Computed values

compound	space group	method	result	observed
BiSiTe3	P-31m	r2SCAN	mean electronic permittivity 13.20; mean static permittivity 25.8; mean polar phonon 15 meV; mean phonon 17 meV	-
TeO2	Pmc21, #26	r2SCAN+rVV10 and r2SCAN	mean electronic permittivity 4.78	TeO2 (alpha, tetragonal paratellurite, P41212): electronic permittivity = 5.38 (single crystal, along c, 300 K, FT-IR reflectance)
InAgTeSe	Cc, #9	r2SCAN+rVV10 and r2SCAN	mean electronic permittivity 9.18	-
CuIn3Se5 (copper indium selenide)	P1, #1	r2SCAN+rVV10 and r2SCAN	mean electronic permittivity 8.56	-
YWB4 (yttrium tungsten boride)	Pbam, #55	r2SCAN	mean electronic permittivity 29.15	-
Ga5Lu3O12 garnet	-	r2SCAN	mean electronic permittivity 3.88	-
BaAs2 (barium arsenide)	Pc, #7	r2SCAN+rVV10 and r2SCAN	mean electronic permittivity 12.04	-
KNbO3	P4mm	r2SCAN	mean electronic permittivity 5.07	KNbO3 (Amm2): electronic permittivity = 4.69
AuAgBaGeSe4	C2, #5	r2SCAN+rVV10 and r2SCAN	mean electronic permittivity 7.46	-
ZnCu2GeTe2S2	C2, #5	r2SCAN	mean electronic permittivity 11.79	-
Ca3As2P	P-62m, #189	r2SCAN+rVV10 and r2SCAN	mean electronic permittivity 8.49	-
MgZnSn2As4 (magnesium zinc tin arsenide)	I-4, #82	r2SCAN+rVV10 and r2SCAN	mean electronic permittivity 11.55	-
TiFeRuGe (titanium iron ruthenium germanide)	F-43m, #216	r2SCAN	mean electronic permittivity 29.18	-
NH4AgWS4	I-4	r2SCAN+rVV10 and r2SCAN	mean electronic permittivity 5.03	-
Pb5Zr3Ti2O15 (lead zirconium titanium oxide)	R3m, #160	r2SCAN	mean electronic permittivity 5.93	-
SrHfO3	Cmcm	r2SCAN	mean electronic permittivity 4.08	-
HgCuAgSiS4	I-4, #82	r2SCAN	mean electronic permittivity 8.02	-
ScYSi4CN6	P63mc, #186	r2SCAN	mean electronic permittivity 5.63	-
As2P	Cm, #8	r2SCAN+rVV10 and r2SCAN	mean electronic permittivity 12.43	-
Li2SrNiH6 (lithium strontium nickel hydride)	C2/m, #12	r2SCAN	mean electronic permittivity 4.70; mean static permittivity 13.6; mean polar phonon 48 meV; mean phonon 87 meV	-
ilmenite-type VCuO3	R-3, #148	r2SCAN	mean electronic permittivity 17.60; mean static permittivity 35.4; mean polar phonon 54 meV; mean phonon 44 meV	-
AgGaO2 (silver gallium oxide)	I-42d, #122	r2SCAN	mean electronic permittivity 4.95	-
CeHf3O8 (cerium hafnium oxide)	P-1, #2	r2SCAN	mean electronic permittivity 5.10; mean static permittivity 23.7; mean polar phonon 70 meV; mean phonon 43 meV	-
Sr4Zr4O11	Pm	r2SCAN	mean electronic permittivity 6.63	-
HgAg2GeSeS3	Cm, #8	r2SCAN	mean electronic permittivity 8.50	-
Pd2Se3 (palladium selenide)	Cmcm, #63	r2SCAN+rVV10 and r2SCAN	mean electronic permittivity 12.75	-
Ge2As2Te5	P-3m1, #164	r2SCAN+rVV10 and r2SCAN	mean electronic permittivity 68.16	-
chalcopyrite CdGeP2	I-42d, #122	r2SCAN	mean electronic permittivity 10.84	electronic permittivity = 9.85 (chalcopyrite)
SrCaZnSb2	Cmc21	r2SCAN+rVV10 and r2SCAN	mean electronic permittivity 10.75	-
Sn4GeS5	I4, #79	r2SCAN	mean electronic permittivity 22.88	-
SrGe3Se4	Pm, #6	r2SCAN+rVV10 and r2SCAN	mean electronic permittivity 12.18	-
HgCdTe2 (mercury cadmium telluride)	I-42d, #122	r2SCAN+rVV10 and r2SCAN	mean electronic permittivity 10.53	-